When Ba2PtO2 (I4/mmm) is calculated with DFT-r2SCAN, the crystallographic density D$_{x}$ is 8.20 g/cm3, the signed distance to the hull of all other phases (positive above) is 29 meV/atom and the cohesive energy is 5.27 eV atom⁻¹. We ran DFT-r2SCAN on Al$_{2}$Mg$_{3}$O$_{12}$Si$_{3}$ (#230) and found that its volume is 9.4 Å³/atom. As measured, it has a volume of 9.40 Å³/atom (diffraction). When Ir$_{7}$Mn$_{3}$Si$_{6}$ (#166) is calculated with DFT-r2SCAN, the heat of formation is -0.49 eV atom⁻¹. We ran DFT-r2SCAN on GaGe$_{2}$Nb$_{2}$Si (#51) and found that its heat of formation is -0.31 eV atom⁻¹. We ran DFT-r2SCAN on K$_{2}$PdSe$_{2}$ (#71) and found that its heat of formation is -1.06 eV atom⁻¹. We ran r2SCAN+rVV10 on a neutral Bi vacancy in SrPb2Bi (P4/mmm) (Bi-rich) and found that its E$_{form}$ is 1.08 eV. When AlInSe$_{3}$ (100) (#9) is calculated with DFT-r2SCAN (remark: may be polar), the E$_{surf}$ is 0.37 J/m2. We ran DFT-PBEsol on C$_{3}$NTa$_{4}$ (#221) and found that its volume is 10.8 Å³/atom.